tetragonal Mn₂Zr₂CSn₂ in I4/mmm, at the lattice parameters of Mn₂Zr₂CGe₂ by PBEsol => nearest-neighbor distance averaged over all atoms 2.209 Å, average distance from the Sn site to its 9 nearest neighbors 2.676 Å
rhombohedral AlZn₂Y₄ in R-3m by PBEsol => bulk modulus 52 GPa
orthorhombic CoB in Pnma, under +3% shear between [100] and [010] by PBEsol (remark: doubtful: the average over energy may be far from the value at the Fermi level itself, and can even change the other way) => DOS within ~0.2 eV of E_F 0.189 states/eV per atom
monoclinic IrZrSr₂O₆ in C2/m, under 4 GPa pressure by SevenNet-l3i5 (machine-learned potential) => average volume per atom 13 A^3/atom
trigonal CuGe₂SSe₂ in P3m1 by PET-MAD-S 1.6 (machine-learned potential) => enthalpy of formation -0.2 eV atom⁻¹
orthorhombic FeCoLa₂Si₄ in Amm2 by RPA@r²SCAN => enthalpy of formation -0.6 eV atom⁻¹
monoclinic Ag₂BaGeS₃Se in P2₁ by r²SCAN => average volume per atom 25 A^3/atom
tetragonal Co₄FeCr₃ in I4/mmm, -3% (001) biaxial strain by PET-OMat-S (machine-learned potential) => average volume per atom 10 A^3/atom
tetragonal HfCa₂O₄ in I4/mmm, under 15 GPa pressure by MACE-MPA-0+D3(BJ) (machine-learned potential) => stiffness matrix element C44 56.56 GPa, ν_H 0.319, polycrystalline longitudinal sound velocity 7.337 km/s, shear sound speed (polycrystalline) 3.784 km/s, Debye temperature from elastic wave velocities 537.3 K
tetragonal AlCd₄Hf₅ in P4/mmm, (001) biaxial strain, ε_∥ = +1.5%, ε_⊥ = 0 by HISS => DOS within ~0.2 eV of E_F 0.707 states/eV per atom, strain energy per atom 6.062 meV/atom, average in-plane normal stress (+ tensile, − compressive) 3.037 GPa
trigonal BiCr₂Te₆ in P-31m, FM ordering by PBEsol+SOC => magnetic moment 0.5 μB/atom
R-Nb₂O₅ in C2/m, -0.75% (100) biaxial strain by HSE06 => average volume per atom 14 A^3/atom [measured: unstrained Nb2O5 (C2/m): volume 14.64 Å³/atom (diffraction)]
rhombohedral SnZnRh₄Sc₂ in R-3m by MS-B86bl => DOS within ~0.2 eV of E_F 0.165 states/eV per atom
Rb2HgF6 in Fm-3m, -0.8% uniaxial strain along [001] by PET-OMat-S (machine-learned potential) => average volume per atom 20 A^3/atom
NiAgAl4 in P4/mmm by WC => calculated band-gap energy 0.0 eV
rhombohedral IrFe₆Si in R-3m by HSE06 => magnetic moment 2.4 μB/atom
rhombohedral NiCoTi₂Si₂ in R3m, +2% (0001) biaxial strain by PET-OMAD-S (machine-learned potential) => strain energy per atom 7.966 meV/atom, average in-plane normal stress (+ tensile, − compressive) 3.869 GPa
tetragonal Ni₄CoPtFe₂ in P4/mmm by MACE-MPA-0 (machine-learned potential) (remark: without LO-TO splitting) => highest-frequency Γ mode without LO–TO splitting 257 cm^-1
K2SeCl4I2 in I4/mmm by LDA => lowest q = 0 optical phonon frequency ν_opt (minus sign if imaginary) -54.55 cm^-1
NaAu3ZrTe4 in P-42m by DD-r²SCANH => calculated smallest direct gap 1.391 eV
trigonal In₆P₃AsSb₂ in P3m1, -1% uniaxial deformation along [0001] by OFR2 => calculated band-gap energy 0.0 eV
tetragonal AlPb₂AgLa in I-4m2 by LAK => enthalpy of formation -0.1 eV atom⁻¹
MgSnSi2O7 in C2 by HSE06 => calculated smallest direct gap 5.506 eV, median optical transition energy 13.67 eV
orthorhombic Ru₃Mo in Pmm2, +1% uniaxial deformation along [010] by BLYP => DOS within ~0.2 eV of E_F 0.941 states/eV per atom, average band velocity magnitude at E_F 4.578 10⁵ m/s
tetragonal Co₂YP₂ in I4/mmm by r²SCAN => enthalpy of formation -1.1 eV atom⁻¹
tetragonal BiInPd₂Zr₂ in I-42d by r²SCAN => stiffness matrix element C13 87.57 GPa, stiffness matrix element C33 175.1 GPa, stiffness matrix element C44 58.40 GPa, ν_H 0.306, polycrystalline longitudinal sound velocity 4.574 km/s, shear sound speed (polycrystalline) 2.419 km/s
trigonal B₆PN₃Sb₂ in P3m1 by GAM (remark: without LO-TO splitting) => highest-frequency Γ mode without LO–TO splitting 1145 cm^-1
hexagonal SiS₂ in P6₃/mmc by r²SCAN+D3(BJ) => average volume per atom 18 A^3/atom [measured: SiS2 (I-42d): volume 21.34 Å³/atom (diffraction)]
trigonal ordered Sr₀.₅Ca₀.₅AuGa in P-3m1, -1% uniaxial deformation along [0001] by PBEsol+D3(BJ)+SOC (remark: doubtful: the k-mesh, or the interpolation on it, may be too coarse) => DOS within ~0.2 eV of E_F 0.563 states/eV per atom
1T-NbS₂, +2.4% uniaxial deformation along [1-100] by OFR2 => DOS within ~0.2 eV of E_F 0.646 states/eV per atom, average band velocity magnitude at E_F 4.236 10⁵ m/s
hexagonal W₃CrC₂N₂ in P-6m2 by vdW-DF3-opt2 => average volume per atom 10 A^3/atom
cubic AgPt₄La in F-43m by HSE06 => average volume per atom 18 A^3/atom